First-principles data

Sn2Rh (Fm-3m, cubic); MACE-MPA-0 (machine-learned potential); volume 21.7 A^3/atom; vs lab value: Sn2Rh (I4/mcm): volume = 19.37 Å³/atom (diffraction)
CaMg4Rh (Pmma), neutral Mg-on-Rh antisite, 24-atom cell, from the pure elements; OFR2 (remark: doubtful: it includes the strain energy of another functional's geometry); energy of formation 1.87 eV
ZrLu2O5, slab cut parallel to the (001) plane, about 11 Å thick (on the ordered crystal's own axes), with Y for the outermost Lu; PBEsol; theoretical smallest direct gap 3.204 eV
InZr4SiC2 (P-6m2, hexagonal), neutral C_{i} center, 32-atom cell; r²SCAN; largest displacement of a host atom 0.061 Å
ZrTeS4 (C2/m, monoclinic), freestanding sheet, 1 layer; rVV10; electron affinity 4.98 eV
ruthenium monoboride (RuB) (Immm, orthorhombic); vdW-DF3-opt2; density of electronic states g(E) within roughly 0.2 eV on either side of the Fermi level 0.307 states/eV per atom; mean Fermi velocity ⟨v_F⟩ 6.184 10⁵ m/s
Ga4P3As (Pm, monoclinic), S_{P} center (site 5 of 6), 1 in 12; HSE06; theoretical largest energy gap near the Fermi level 1.366 eV; theoretical HOMO-LUMO gap 0.000 eV; vs lab value: GaP0.75As0.25 (alloy, F-43m): band gap = 2.12 eV (300 K, indirect, single-crystal epitaxial film, optical measurement)
NiCo3Ru2 (P3m1, trigonal); PBEsol; ΔE_f 0.11 eV per atom
AgPdSrBa(110) slab (F-43m, cubic), 16.2 Å film; HSE06; theoretical band-gap energy 0.00 eV
PtTaSe3Te (Cm, monoclinic), freestanding sheet, 4 layers; HSE06+D3(BJ); density of electronic states g(E) within roughly 0.2 eV on either side of the Fermi level 0.451 states/eV per atom
CuPdLaCa (F-43m, cubic), neutral Cu_{Pd} center, 32-atom cell; HSE12s; density of electronic states g(E) within roughly 0.4 eV on either side of the Fermi level 0.547 states/eV per atom
CdCa2O3(10-10) slab (P-3m1, trigonal), 11.7 Å film; HSE06; electron affinity 2.21 eV
SnIn2Ba5 (Fmmm, orthorhombic); HSE06; density of electronic states g(E) within roughly 0.4 eV on either side of the Fermi level 0.842 states/eV per atom
MnRh3Ga2 (P-3m1), (11-20) surface, 6.3 Å film; PBEsol; magnetic moment 0.71 μB/atom
CuNiCoSi (F-43m, cubic); HSE06 (remark: doubtful); highest spin magnetic moment among all atomic sites 1.670 μB
Al4PAs3 (Pmn21, orthorhombic), Ti_{Al} center (site 3 of 4), 1 in 16; r²SCAN+D3(BJ)-ATM (remark: doubtful: it includes the strain energy of another functional's geometry); substitution energy 0.82 eV
Ta3Hf2Si4(010) slab (P21/c, monoclinic), 10.2 Å film; PET-MAD-S 1.6 (machine-learned potential); surface energy 2.70 J m⁻²
ZnAg2Cl4 (I-4, tetragonal); GFN1-xTB (tight binding); theoretical largest energy gap near the Fermi level 3.324 eV; theoretical HOMO-LUMO gap 3.324 eV
MgHfTi2C (P4/mmm), neutral Ti vacancy, 30-atom cell; LDA; density of electronic states g(E) within roughly 0.4 eV on either side of the Fermi level 0.750 states/eV per atom
BaMg2Ag4Zn (R-3m), (11-20) surface, 9.2 Å film; r²SCAN; workfunction 3.39 eV
Zn8S5SeTe2 (P3m1, trigonal), neutral V_{Zn} center (site 3 of 8), 48-atom cell; mBEEF (remark: doubtful); total spin moment m_s of the cell 0.250 μB; highest spin magnetic moment among all atomic sites 0.151 μB
Na5HCl4 (I4/mmm, tetragonal); PBEsol; CBM effective mass 0.41 m₀
Ir4RuY5(101) slab (P4/mmm, tetragonal), 13.3 Å film; LDA; workfunction 3.03 eV
zincblende indium arsenide, Au_{In} center, 1 in 16; revTPSS (remark: doubtful: it includes the strain energy of another functional's geometry); substitution energy 1.52 eV